Computed values

[HSE06 hybrid DFT] tetragonal BaZrO3 (I4/mcm): stiffness matrix element C11 = 280.3 GPa, stiffness matrix element C12 = 95.30 GPa, stiffness matrix element C13 = 93.15 GPa, stiffness matrix element C33 = 321.9 GPa
[MACE-MPA-0 (machine-learned potential)] cubic TiIrZnGa (F-43m) (remark: doubtful: the cell is unstable against strain in DFT): stiffness matrix element C11 = 172.4 GPa, stiffness matrix element C12 = 178.0 GPa, stiffness matrix element C44 = 79.76 GPa
[GGA-PBEsol] tetragonal TiV2Sn (P42/mmc) (remark: doubtful: the cell is unstable against strain in DFT): stiffness matrix element C11 = 230.2 GPa, stiffness matrix element C12 = 86.92 GPa, stiffness matrix element C13 = 121.2 GPa, stiffness matrix element C33 = 240.8 GPa, stiffness matrix element C44 = -37.89 GPa
[PET-OMat-S (machine-learned potential)] trigonal Au3Ag3In2 (P3m1): stiffness matrix element C11 = 93.79 GPa, stiffness matrix element C12 = 71.44 GPa, stiffness matrix element C13 = 54.38 GPa, stiffness matrix element C33 = 99.03 GPa, stiffness matrix element C44 = -16.51 GPa
[GGA-PBEsol] rhombohedral TiMoC (R3m) (remark: doubtful: the cell is unstable against strain in DFT): stiffness matrix element C11 = 350.9 GPa, stiffness matrix element C12 = 112.2 GPa, stiffness matrix element C13 = 165.4 GPa, stiffness matrix element C33 = 313.4 GPa, stiffness matrix element C44 = -40.33 GPa
[MACE-MPA-0+D3(BJ) (machine-learned potential)] tetragonal NaAlSe2 (I-42d): stiffness matrix element C11 = 80.08 GPa, stiffness matrix element C12 = 30.20 GPa, stiffness matrix element C13 = 27.61 GPa, stiffness matrix element C33 = 26.72 GPa, stiffness matrix element C44 = 18.27 GPa, highest Gamma-point phonon wavenumber of the calculated cell = 376.5 cm^-1
[GGA-PBEsol] cubic Cu3InTiSe4 (P-43m) (remark: doubtful: the cell is unstable against strain in DFT): stiffness matrix element C11 = 70.01 GPa, stiffness matrix element C12 = 37.77 GPa, stiffness matrix element C44 = -7.75 GPa
[SevenNet-l3i5 (machine-learned potential)] trigonal CuSnSb (P3m1): stiffness matrix element C11 = 45.93 GPa, stiffness matrix element C12 = 31.98 GPa, stiffness matrix element C13 = 22.78 GPa, stiffness matrix element C33 = 48.72 GPa, stiffness matrix element C44 = -4.04 GPa
[GGA-PBEsol] HfZrSn2S8 (I-4m2) (remark: doubtful: the cell is unstable against strain in DFT): stiffness matrix element C11 = 138.4 GPa, stiffness matrix element C12 = 34.22 GPa, stiffness matrix element C13 = 53.82 GPa, stiffness matrix element C33 = 220.9 GPa, stiffness matrix element C44 = 25.43 GPa
[PET-MAD-S 1.6 (machine-learned potential)] tetragonal Au4GaSnSb2 (I4/mmm): stiffness matrix element C11 = 141.4 GPa, stiffness matrix element C12 = 53.28 GPa, stiffness matrix element C13 = 57.09 GPa, stiffness matrix element C33 = 142.3 GPa, stiffness matrix element C44 = -4.15 GPa
[r2SCAN meta-GGA] t-LaNbO4 (remark: doubtful: the cell is unstable against strain in DFT): stiffness matrix element C11 = 195.6 GPa, stiffness matrix element C12 = 121.7 GPa, stiffness matrix element C13 = 72.81 GPa, stiffness matrix element C33 = 166.3 GPa, stiffness matrix element C44 = 36.63 GPa
[PET-OMat-S (machine-learned potential)] hexagonal Ti5Ta (P-62m) (remark: doubtful: the cell is unstable against strain in DFT): stiffness matrix element C11 = 116.4 GPa, stiffness matrix element C12 = 148.7 GPa, stiffness matrix element C13 = 96.07 GPa, stiffness matrix element C33 = 194.0 GPa, stiffness matrix element C44 = 21.92 GPa
[PET-OMat-S+D3(BJ) (machine-learned potential)] rhombohedral CuNbO3 (R-3): stiffness matrix element C11 = 191.0 GPa, stiffness matrix element C12 = 156.6 GPa, stiffness matrix element C13 = 76.14 GPa, stiffness matrix element C33 = 135.9 GPa, stiffness matrix element C44 = -2.84 GPa, highest Gamma-point phonon wavenumber of the calculated cell = 646.0 cm^-1
[MACE-MPA-0 (machine-learned potential)] hexagonal BaMgAu (P-62m): stiffness matrix element C11 = 24.14 GPa, stiffness matrix element C12 = 33.17 GPa, stiffness matrix element C13 = 27.07 GPa, stiffness matrix element C33 = 56.52 GPa, stiffness matrix element C44 = 26.35 GPa
[EAM (force field)] tetragonal ZrPd2Cu (I4/mmm) (remark: doubtful: it relaxed to a cell whose proportions differ from the given one's by over 8%): stiffness matrix element C11 = 158.0 GPa, stiffness matrix element C12 = 171.7 GPa, stiffness matrix element C13 = 137.8 GPa, stiffness matrix element C33 = 192.3 GPa, stiffness matrix element C44 = 44.30 GPa
[SevenNet-0 (machine-learned potential)] trigonal CoAuAgSn2 (P3m1) (remark: doubtful: it relaxed to a cell whose proportions differ from the given one's by over 8%): stiffness matrix element C11 = 76.35 GPa, stiffness matrix element C12 = 124.1 GPa, stiffness matrix element C13 = 76.68 GPa, stiffness matrix element C33 = 89.51 GPa, stiffness matrix element C44 = 18.63 GPa
[SevenNet-l3i5 (machine-learned potential)] cubic PtIn (Pm-3m): stiffness matrix element C11 = 132.5 GPa, stiffness matrix element C12 = 141.3 GPa, stiffness matrix element C44 = 15.60 GPa
[GGA-PBEsol] rhombohedral Sb: stiffness matrix element C11 = 96.87 GPa, stiffness matrix element C12 = 27.45 GPa, stiffness matrix element C13 = 25.84 GPa, stiffness matrix element C33 = 48.29 GPa, stiffness matrix element C44 = 40.52 GPa [experiment: C11 99.4 GPa (295 K, quoted from Pace et al.), C12 34.5 GPa (single crystal, 295 K), C13 26.4 GPa (single crystal, ultrasonic pulse echo), C33 42.7 GPa (single crystal, 293 K, ultrasonic), C44 39.5 GPa (295 K, quoted from Pace et al.)]
[SevenNet-0 (machine-learned potential)] cubic Hf (Im-3m): stiffness matrix element C11 = 82.46 GPa, stiffness matrix element C12 = 90.91 GPa, stiffness matrix element C44 = -0.07 GPa
[GGA-PBEsol] Sr2YSbO6 (R-3) (remark: doubtful: the cell is unstable against strain in DFT): stiffness matrix element C11 = 230.8 GPa, stiffness matrix element C12 = 126.2 GPa, stiffness matrix element C13 = 86.40 GPa, stiffness matrix element C33 = 213.5 GPa, stiffness matrix element C44 = -11.57 GPa
[MACE-MPA-0 (machine-learned potential)] tetragonal RbCuCl3 (I4/mmm): stiffness matrix element C11 = 35.09 GPa, stiffness matrix element C12 = 11.15 GPa, stiffness matrix element C13 = 4.88 GPa, stiffness matrix element C33 = 28.76 GPa, stiffness matrix element C44 = 7.87 GPa
[MACE-MPA-0 (machine-learned potential)] tetragonal BiNbO4 (I41/a) (remark: doubtful: the cell is unstable against strain in DFT): stiffness matrix element C11 = 203.8 GPa, stiffness matrix element C12 = 114.3 GPa, stiffness matrix element C13 = 79.70 GPa, stiffness matrix element C33 = 189.4 GPa, stiffness matrix element C44 = 26.20 GPa
[SevenNet-0 (machine-learned potential)] cubic NbNiCuAl (F-43m): stiffness matrix element C11 = 144.8 GPa, stiffness matrix element C12 = 167.6 GPa, stiffness matrix element C44 = 29.81 GPa
[GGA-PBEsol] InGa2Te4 (I-42m) (remark: doubtful: the cell is unstable against strain in DFT): stiffness matrix element C11 = 35.81 GPa, stiffness matrix element C12 = 19.11 GPa, stiffness matrix element C13 = 22.13 GPa, stiffness matrix element C33 = 30.46 GPa, stiffness matrix element C44 = 13.59 GPa